DFT results

Task: estimate the r2SCAN+D3(BJ) result for As2 C2 F12 N2 Te4 (P2_1/c, #14) (at 2 GPa).
Answer: longest distance from C to its first shell of neighbours 1.155 Å and change in volume -9.102 %

Q: What does GGA-PBEsol give for Pb3O4 (Pbam) (+0.5% uniaxial strain along [100])?
A: The volume is 17 Å³ per atom.
As measured, unstrained Pb3O4 (P42/mbc) has a volume of 18.20 Å³/atom (293 K, diffraction).

Q: What does vdW-DF2 give for Fe3N (triiron nitride) (P6_322, #182) (↑↑↓↓)?
A: The net moment is 0.0 μB per atom.
Measurements on Fe3N (ε, P6322) find a saturation moment per atom of 1.49 μB (298 K).

Q: What does GGA-PBEsol give for Mg4La2AuAg (Amm2) (+2.4% biaxial strain in the (010) plane)?
A: The density of states within about 0.4 eV of the Fermi level is 0.682 states/eV per atom, the energy relative to the unstrained cell is 4.202 meV/atom and the mean in-plane stress, positive in tension is 1.147 GPa.